Computed values

1. ErAsO4 (I41/a): r2SCANh computed VBM–CBM gap 5.1 eV
2. C2N2Se3 (Pnma), under 1 GPa: HSE06+D3(BJ) CBM effective mass 0.65 m0
3. AcAgSeO6 (P312): rMS-RPBEl mean density of states in a window of roughly ±0.2 eV centred on E_F 0.865 states/eV per atom
4. FePt (Pm-3m): DFT-PBEsol (remark: not the ground state) mean density of states in a window of roughly ±0.2 eV centred on E_F 1.404 states/eV per atom, mean Fermi velocity ⟨v_F⟩ 3.162 10⁵ m/s, spin polarisation in the vicinity of the Fermi level -80.91 %, largest on-site spin moment 2.942 μB; vs experimental value: FePt (P4/mmm): ordered moment = 2.8 μB (for Fe)
5. W4S7Te (P3m1): rVV10 incompressibility 58 GPa
6. C14H9I (Pnma), under 3 GPa: r2SCAN+D4+SOC V/N 10 Å^3/atom; vs experimental value: C14H9I (Pnma) at ambient pressure: volume = 11.48 Å³/atom (293 K, diffraction)
7. C16H4Cl4N4 (P-1), under 0.5 GPa: rVV10 V/N 12 Å^3/atom; vs experimental value: C16H4Cl4N4 (P-1) at ambient pressure: volume = 12.89 Å³/atom (296 K, diffraction)
8. AlCsSe2 (C2/c): DFT (LDA) computed VBM–CBM gap 2.5 eV